First-principles data

Q: What does r2SCAN give for CsKReBr₆ (space group F4̄3m) (remark: not the ground state)?
A: The average volume per atom is 33.6 Å³ per atom.

Q: What does r2SCAN+rVV10 give for MgCu₂Cl₆ (space group C2/m)?
A: The largest atomic spin magnetic moment is 0.600 Bohr magnetons.

Q: What does PBEsol give for Ce₂MnCuSi₄ (space group Amm2)?
A: The average volume per atom is 16.9 Å³ per atom.

Task: estimate the HSE06+BSE result for Lu₆TeO₁₂ (space group R3̄).
Answer: BSE refractive index at 589 nm 1.989

Q: What does PBEsol give for Cu₂SrCaMg₂Si₂N₆ (space group C2)?
A: The harmonic average of the effective mass of holes over crystal directions is 7.301 m_0.

Q: What does HSE06 give for PtCoO₂ (space group R3̄m) (uniaxial strain ∥ [11̄00]: -2%)?
A: The D(E) averaged from about 0.2 eV below to about 0.2 eV above EF is 0.064 states/eV per atom, the energy relative to the unstrained structure is 2.126 meV/atom and the applied uniaxial stress (σ > 0 for tension) is -4.534 GPa.

Q: What does HSE06 give for full-Heusler MnCo₂Sn (under uniaxial strain of +3% in the [110] direction, other dimensions fixed) (remark: doubtful: the cells may be in different spin or electronic states, so their differences needn't come from the stated change)?
A: The magnetic moment is 1.58 μ_B/atom.
In experiments on unstrained MnCo2Sn (Fm-3m), the saturation moment per atom is 1.27 μB (saturation magnetisation).

Task: estimate the GW (G0W0@r2SCAN) result for ZnHgSSe (space group P3m1) ((101̄0) in-plane biaxial strain of -4.5%).
Answer: calculated bandgap 1.13 eV

Task: estimate the r2SCAN result for Cr₃C₂ (space group P4/mbm) (+1.5% equibiaxial strain in (110), other strain components zero).
Answer: D(E) averaged from about 0.2 eV below to about 0.2 eV above EF 0.912 states/eV per atom, energy relative to the unstrained structure 8.941 meV/atom and average in-plane stress (tensile positive) 11.02 GPa

Task: estimate the Tersoff (force field) result for Ge (space group P43212).
Answer: average volume per atom 21.8 Å³ per atom
In the lab, it shows a volume of 20.45 Å³/atom (diffraction).

Q: What does PBEsol give for HMnOF (space group Cmc2₁)?
A: The magnetic moment is 0.00 μ_B/atom.

Q: What does HSE06 give for Mg₃PtPd₈ (space group R3̄m)?
A: The average volume per atom is 17.0 Å³ per atom.